DFT results

[LDA] Ti3GeC2 MAX phase (remark: without LO-TO splitting): top optical phonon = 692 cm-1; vs expt.: highest zone-centre phonon 664 cm⁻¹ (highest Raman-active mode, A1g, Raman spectroscopy)
[r2SCAN] alpha-molybdic oxide (remark: without LO-TO splitting): top optical phonon = 1059 cm-1; vs expt.: highest zone-centre phonon 994 cm⁻¹ (orthorhombic alpha, powder, micro-Raman)
[optB88-vdW] Li3NiCoMnO6 (C2) (remark: without LO-TO splitting): top optical phonon = 576 cm-1
[r2SCAN0] skutterudite cobalt triarsenide (remark: without LO-TO splitting): top optical phonon = 343 cm-1
[HSE06+D3] hydrated lime (P-3m1) (remark: without LO-TO splitting): top optical phonon = 3873 cm-1; vs expt.: highest zone-centre phonon 3645 cm⁻¹ (brucite type, powder, infrared spectroscopy)
[optB86b-vdW] rocksalt ytterbium(II) telluride (remark: without LO-TO splitting): top optical phonon = 121 cm-1; vs expt.: zone-centre TO phonon 98 cm⁻¹ (IR)
[r2SCAN+U] Ba2CuTeO6 (C2/m) (remark: without LO-TO splitting): top optical phonon = 725 cm-1
[BEEF-vdW] KEuGeS4 (P21) (remark: without LO-TO splitting): top optical phonon = 383 cm-1
[PET-OMat, harmonic, on a structure that the potential relaxed and DFT didn't] sellaite (magnesium difluoride) (remark: without LO-TO splitting): top optical phonon = 491 cm-1; vs expt.: highest zone-centre phonon 511.2 cm⁻¹ (rutile, single crystal, 300 K, Raman spectroscopy)
[r2SCAN+D4] c-boron monophosphide (remark: without LO-TO splitting): top optical phonon = 828 cm-1; vs expt.: highest zone-centre phonon 794 cm⁻¹ (zinc blende, 300 K, Raman scattering)
[HSE06+D3] cadmium silicon diphosphide (I-42d) (remark: without LO-TO splitting): top optical phonon = 515 cm-1
[rev-vdW-DF2] cubic strontium titanium oxide (Pm-3m) (remark: without LO-TO splitting): top optical phonon = 529 cm-1; vs expt.: highest zone-centre phonon 544 cm⁻¹ (cubic perovskite, single crystal, 300 K, infrared ellipsometry)
[r2SCAN] potassium iodide (Fm-3m) (remark: without LO-TO splitting): top optical phonon = 101 cm-1; vs expt.: KI (Fm-3m): highest zone-centre phonon 101 cm⁻¹ (film, far-infrared transmission)
[HSE06] cubic aluminum monophosphide (remark: without LO-TO splitting): top optical phonon = 443 cm-1; vs expt.: zone-centre TO phonon 54.5 meV (zincblende)
[rVV10] copper cobalt tin sulphide (I-42m) (remark: without LO-TO splitting): top optical phonon = 311 cm-1
[PBE] Nd2Zr2O7 (Fd-3m) (remark: without LO-TO splitting): top optical phonon = 725 cm-1